Computed values

crystal  symmetry  case  theory  remark  result  measured
CsSrBiBr6  P312  -  PBEsol+D3(BJ)  -  computed minimum direct band gap 3.613 eV  -
LiInF4  Cmmm  -  HSE06  -  computed minimum direct band gap 6.865 eV  -
SnPbZn2SeTe3  Pm  on the lattice of SnPbCd2SeTe3  r2SCAN50+SOC  -  computed minimum direct band gap 2.550 eV  -
BN  P-6m2  -  GW (G₀W₀@PBE)  -  computed minimum direct band gap 5.895 eV  BN (hexagonal (layered), P63/mmc): smallest direct gap 6.42 eV (film, 300 K, photocurrent excitation spectroscopy)
InSbTe3  P2_1/m  on the lattice of BiSbTe3  r2SCAN  doubtful  computed minimum direct band gap 0.673 eV  -
Cu2HgSnSe3Te  Cm  -1.5% biaxial strain in the (010) plane  HSE06  doubtful  computed minimum direct band gap 0.330 eV  -
Al2Tl2SSe3  P3m1  -3% biaxial strain in the (0001) plane  HSE06  -  computed minimum direct band gap 1.255 eV  -
rutile GeO2  -  -0.8% uniaxial strain along [001]  LDA (VWN)  -  computed minimum direct band gap 1.709 eV  unstrained GeO2 (rutile, P42/mnm): band gap 4.6 eV (single crystal, spectroscopic ellipsometry)
MgScAlO4  R3m  -  PBEsol  -  computed minimum direct band gap 4.311 eV  -
MgCdZnTe3  Cm  -  r2SCAN+D3(BJ)  -  computed minimum direct band gap 1.948 eV  -
Mg2HgZnSe4  I-42m  -  HSE06  -  computed minimum direct band gap 2.085 eV  -
ferroelectric LiNbO3  R3c  +1% biaxial strain in the (11-20) plane  DD-r2SCANH  -  computed minimum direct band gap 5.829 eV  unstrained LiNbO3 (R3c): smallest direct gap 3.8 eV (single crystal, optical absorption)
Pb2Sn2HgTe5  Cm  -  BEEF-vdW  -  computed minimum direct band gap 0.474 eV  -
Ca2Cu4Te3Se  Cm  -  HISS  -  computed minimum direct band gap 2.018 eV; direction-averaged hole mass mh (harmonic mean) 0.295 m_e  -
CdIn2GeSbAs3  Cm  -1.5% uniaxial strain along [010]  B3LYP+SOC  -  computed minimum direct band gap 0.441 eV; energy difference ΔE with respect to the unstrained lattice 1.572 meV per atom; σ (uniaxial, tension positive) -1.225 GPa  -
Ca3Tl3SeS2Cl3  Cm  -1% uniaxial strain along [100]  HSE06  -  computed minimum direct band gap 3.546 eV  -
KNa2P  Pmmn  +0.75% biaxial strain in the (001) plane  HSE06  -  computed minimum direct band gap 0.870 eV; energy difference ΔE with respect to the unstrained lattice 0.328 meV per atom; average in-plane normal stress (+ tensile, − compressive) 0.249 GPa  -
RbBaBi  P6_3/mmc  on the lattice of RbBaSb  GAM  doubtful: the k-points may have missed a band edge, or a crossing of bands  computed minimum direct band gap 0.514 eV  -
InAl3SbAs3  P3m1  -1.5% biaxial strain in the (10-10) plane  N12  -  computed minimum direct band gap 0.481 eV  -
GeSi5C2  Pmm2  +2.4% uniaxial strain along [100]  HSE06  doubtful  computed minimum direct band gap 0.284 eV  -
Rb3K3TeS2Se3  R3  +1.5% uniaxial strain along [1-100], other dimensions held  GLLB-SC  -  computed minimum direct band gap 2.507 eV  -
chalcopyrite CuGaS2  I-42d  -1.5% biaxial strain in the (001) plane  evGW0@PBEsol  -  computed minimum direct band gap 1.937 eV  unstrained CuGaS2 (chalcopyrite, I-42d): band gap 2.43 eV
Cu2MgO4  I4_1/amd  -  B3LYP+SOC  -  computed minimum direct band gap 2.963 eV  -
Zn2SiO4  I-42d  -  HSE06  -  computed minimum direct band gap 4.814 eV  Zn2SiO4 (willemite, R-3): band gap 5.4 eV